PBEsol+DMFT gives CoNiAgAl3 [I4/mmm] (I4/mmm order with 100% unlike pairs) a computed band gap of 0.00 eV. PBEsol+DMFT gives NiAl3 [P63/mmc] a largest lasting moment of a d shell in the paramagnet of 0.042 μB, a largest instantaneous moment of a d shell of 0.968 μB and a mass enhancement of the quasiparticles of 1.059. DFT-PBEsol gives TiAu [Pm-3m] (fixed WAu cell) (remark: without LO-TO splitting) a top optical phonon of 151 cm⁻¹. hybrid DFT (HSE06) gives BaV3O8 [C2/m] (+2% biaxial strain in the (001) plane) a net moment of 0.08 μB per atom. DFT (r2SCAN) gives Lu2TeS [R-3m] an elastic Debye temperature of 238.5 K. DFT (LDA) predicts that 2H-SiC (initialized in the wurtzite phase) has a computed band gap of 2.12 eV. In the lab, it shows a band gap of 3.2 eV (2H). DFT-PBEsol predicts that Ru4ZnGa5 [P4/mmm] has an energy of formation of -0.25 eV per atom. SevenNet-l3i5 (machine-learned potential) predicts that ZnAl2SnO6 [R3] (R3 configuration, 77% heteroatomic pairs) has an elastic Debye temperature of 592.3 K. HSE06+D3 predicts that C2H3AgClN [P21/m] (at 0.5 GPa) has a computed band gap of 4.52 eV. DFT (r2SCAN) gives Zr6IrCo [I4/mmm] a density of states within about 0.2 eV of the Fermi level of 0.725 states/eV per atom, a spin polarisation near the Fermi level of -11.56 % and a largest spin moment on one atom of 1.620 μB. EAM (force field) gives Ni3Fe [Pmmn] ((001) biaxial strain, ε∥ = -3%, ε⊥ = 0) an energy relative to the unstrained cell of 21.25 meV/atom and a mean in-plane stress, positive in tension of -10.72 GPa. r2SCAN+rVV10+SOC gives C3HClTe3 [P21/c] (at a pressure of 2 GPa) a mean electron mass of 1.02 electron masses. WC predicts that Sc2WMo [P4mm] has a volume of 19.1 Å³ per atom. DFT-PBEsol gives Ba2CdSeO6 [Fm-3m] a volume of 13.5 Å³ per atom. DFT (r2SCAN) predicts that Y3Sc3C2 [C2] has a density of states within about 0.2 eV of the Fermi level of 1.080 states/eV per atom. r2SCAN+D3(BJ) predicts that Ga8Se5S3 [P3m1] ((0001)-plane biaxial strain: -1%) has an energy relative to the unstrained cell of 2.140 meV/atom and a mean in-plane stress, positive in tension of -1.397 GPa. hybrid DFT (HSE06) predicts that Sc2RuIr [Fm-3m] has a bulk modulus of 170 GPa. rVV10 gives CS14 [R-3m] (at a pressure of 2 GPa) a volume of 22.9 Å³ per atom. In the lab, CS14 (R-3m) at ambient pressure shows a volume of 25.30 Å³/atom (diffraction). hybrid DFT (HSE06) predicts that Mn2Se3 [R-3] has a net moment of 0.00 μB per atom. DFT (r2SCAN) gives In2B2PAs3 [Cm] ((010)-plane biaxial strain: +0.75%) a longest distance from In to its first shell of neighbours of 2.638 Å and a strain normal to the (010) plane of -0.447 %. DFT (r2SCAN) gives Ru3Ni [Pmm2] ((001)-plane biaxial strain: +1.5%) a longest distance from Ni to its first shell of neighbours of 2.735 Å and a strain normal to the (001) plane of -1.114 %. DFT (r2SCAN) gives ZnSiO3 [Pnma] (on the lattice of ZnGeO3) an onset of strong absorption (10 per μm) of 5.067 eV, a reflectance at 589 nm of 10.99 %, a refractive index at 589 nm of 1.992, an extinction coefficient at 589 nm of 0.000, a refractive index at 193 nm of 2.348 and an extinction coefficient at 193 nm of 0.349. Experimentally, unstrained ZnSiO3 (amorphous) has a refractive index of 1.65 (at 589 nm). SevenNet-l3i5 (machine-learned potential) gives CsBH2F2 [P-4m2] (Pmm2 configuration, 67% heteroatomic pairs) an energy of formation of -1.72 eV per atom. rVV10 predicts that C12H9NOS2 [P21/c] (at 2 GPa) (remark: doubtful: the cell isn't fully relaxed) has a mean electron mass of 3.54 electron masses.